Computed values

* TiCuIn (space group P63mc), on the lattice of HfCuIn: SevenNet-l3i5 (machine-learned potential) (remark: doubtful: it relaxed to a cell whose proportions differ from the given one's by over 8%; without LO-TO splitting) highest phonon wavenumber at q = 0 (without LO–TO splitting) 183 1/cm
* Al2Se5 (space group C2/m), -1% uniaxial strain along [010]: r²SCAN+D3(BJ) (remark: without LO-TO splitting) highest phonon wavenumber at q = 0 (without LO–TO splitting) 462 1/cm
* Pb2Sb2O7 (space group C2/m): HSE06 (remark: without LO-TO splitting) highest phonon wavenumber at q = 0 (without LO–TO splitting) 817 1/cm
* Al3PtHf2 (space group Cmmm, #65): r2SCAN (remark: without LO-TO splitting) highest phonon wavenumber at q = 0 (without LO–TO splitting) 321 1/cm
* Al2Ni (space group Fm-3m, #225): SOGGA (remark: without LO-TO splitting) highest phonon wavenumber at q = 0 (without LO–TO splitting) 324 1/cm
* GaCaSr2N3 (space group P4/mmm, #123), shear strain of +5.4% between the [110] and [001] directions: PET-OMat-S (machine-learned potential) (remark: without LO-TO splitting) highest phonon wavenumber at q = 0 (without LO–TO splitting) 770 1/cm
* GaKGeS4 (space group I-4, #82), in the KGaSnS4 lattice: LDA (remark: without LO-TO splitting) highest phonon wavenumber at q = 0 (without LO–TO splitting) 374 1/cm
* GaAl3In2As4P2 (space group Cm, #8), at p = 4 GPa: HSE06 (remark: without LO-TO splitting) highest phonon wavenumber at q = 0 (without LO–TO splitting) 417 1/cm
* strontium orthogermanate (space group I4/mmm, #139): r2SCAN (remark: without LO-TO splitting) highest phonon wavenumber at q = 0 (without LO–TO splitting) 613 1/cm
* SrCdF4 (space group I41/a): r2SCAN (remark: without LO-TO splitting) highest phonon wavenumber at q = 0 (without LO–TO splitting) 376 1/cm
* PbSr3Se4 (space group P4/mmm, #123), under biaxial strain of -0.5% in the (001) plane: PBEsol (remark: without LO-TO splitting) highest phonon wavenumber at q = 0 (without LO–TO splitting) 155 1/cm
* In2Rh4NbTa3 (space group Amm2, #38): r2SCAN (remark: without LO-TO splitting) highest phonon wavenumber at q = 0 (without LO–TO splitting) 243 1/cm
* ZrBiCuS4 (space group Imma, #74), at p = 1 GPa: r2SCAN (remark: without LO-TO splitting) highest phonon wavenumber at q = 0 (without LO–TO splitting) 344 1/cm
* CuKC2 (space group P4/mmm, #123): LDA (remark: without LO-TO splitting) highest phonon wavenumber at q = 0 (without LO–TO splitting) 2001 1/cm [measured: CuKC2 (P42/mmc): highest zone-centre phonon = 1959 cm⁻¹ (powder, Raman)]
* ordered InTe0.5Se0.5 (space group Cm, #8), +3% strain along the [010] axis, no transverse cell relaxation: r²SCAN+D3(BJ) (remark: doubtful: it relaxed to a cell whose proportions differ from the given one's by over 8%; without LO-TO splitting) highest phonon wavenumber at q = 0 (without LO–TO splitting) 203 1/cm
* antifluorite dimagnesium carbide, (001) plane strained biaxially by +3%, remaining dimensions unchanged: PBEsol (remark: without LO-TO splitting) highest phonon wavenumber at q = 0 (without LO–TO splitting) 378 1/cm
* Li2BaI4 (space group C2/m): PET-OMat-S (machine-learned potential) (remark: without LO-TO splitting) highest phonon wavenumber at q = 0 (without LO–TO splitting) 291 1/cm
* Al2In2AsSb3 (space group Pmm2, #25), in the In2Ga2AsSb3 lattice: r2SCAN (remark: without LO-TO splitting) highest phonon wavenumber at q = 0 (without LO–TO splitting) 330 1/cm
* CdV2O6 (space group C2/m): PBEsol (remark: without LO-TO splitting) highest phonon wavenumber at q = 0 (without LO–TO splitting) 978 1/cm
* TaVIr6Al4 (space group I4/mmm), +2.4% uniaxial strain along [001], other dimensions held: PBEsol (remark: without LO-TO splitting) highest phonon wavenumber at q = 0 (without LO–TO splitting) 379 1/cm
* Cu2Mo (space group P6/mmm, #191): PBEsol (remark: without LO-TO splitting) highest phonon wavenumber at q = 0 (without LO–TO splitting) 259 1/cm
* InCdPTe (space group R3m, #160): PBEsol (remark: without LO-TO splitting) highest phonon wavenumber at q = 0 (without LO–TO splitting) 288 1/cm
* SnPtS (space group Pca21, #29): PBEsol (remark: without LO-TO splitting) highest phonon wavenumber at q = 0 (without LO–TO splitting) 328 1/cm
* Al5P2AsN2 (space group I-4m2, #119): PBEsol (remark: without LO-TO splitting) highest phonon wavenumber at q = 0 (without LO–TO splitting) 599 1/cm